First-principles data

Formula	Symmetry	Case	Theory	Remark	net magnetization [μ_B/atom]	measured
MnFe5Ni2	I4/mmm	-	PBEsol	-	1.94	-
orthorhombic CoPd2	Cmcm	parallel spin alignment	WC	-	0.89	-
tetragonal Ru4CoAu4	I4/mmm	-1.2% equibiaxial strain in (100)	HISS	-	1.20	-
monoclinic Y2FeC2	C2/m	-1.5% equibiaxial strain in (001)	r²SCAN	-	0.23	-
orthorhombic Pb2FeTaO6	Pmm2	uniaxial strain ε = -1% along [001]	HSE06	not the ground state	0.50	-
tetragonal CoNi2Li	P4/mmm	-	MS2	-	0.74	-
monoclinic BaCuCrF6	C2	-	HSE06	-	0.33	-
tetragonal perovskite SrRuO3	I4/mcm	-	optB86b-vdW	-	0.34	SrRuO3 (orthorhombic distorted perovskite (GdFeO3 type), Pnma): saturation moment per atom 0.28 μB (high-field magnetization)
CoCu	P3m1	-	PBEsol+SOC	-	0.77	-
tetragonal Mo2NiCo	P4/mmm	in the Mo2RhCo lattice	WC	-	0.13	-
rhombohedral VIn3O6	R3	↑↓↑↓ spin stacking of (10-10) planes	HSE06	-	0.00	-
tetragonal WCr2PtC	P4/mmm	-0.5% equibiaxial strain in (001)	HSE06	-	0.00	-
rhombohedral CsCrTe2	R3m	-1% equibiaxial strain in (0001)	r²SCAN	-	0.75	-
tetragonal HfCr4Al3	P4/mmm	-	LDA	-	1.18	-
monoclinic RhCoRu2Ni2	Cm	at 8 gigapascals	r²SCAN	-	0.73	-
MnTe	F-43m	+1.5% biaxial strain in the (111) plane, other dimensions held	r²SCAN	-	2.50	-
cubic Mn6Ga2C	Fm-3m	-	r²SCAN	-	1.84	-
inverse Heusler Mn2CoAl	-	-	MVS	-	2.00	saturation moment per atom 0.4875 μB (polycrystal, 5 K, SQUID)
orthorhombic ScVO3	Pnma	+1% axial strain along [010] at fixed cross-section	Hartree-Fock	-	0.40	-
hexagonal CuCrO2	P63/mmc	magnetic ordering: 90° spiral	HSE06	-	0.00	-
CoRhCl6	R-3	-	r²SCAN+SOC	-	0.49	-
tetragonal CaCuFeGe2	I-4m2	+2.4% equibiaxial strain in (001)	optB88-vdW	not the ground state	0.42	-
trigonal Gd2CN2O2	P-3m1	(0001)-plane biaxial strain: +1.6%, cell clamped out of plane	vdW-DF2	-	2.00	-
tetragonal Ti2FeCo	P4/mmm	in the Ti2FeIr lattice	vdW-DF2	-	0.23	-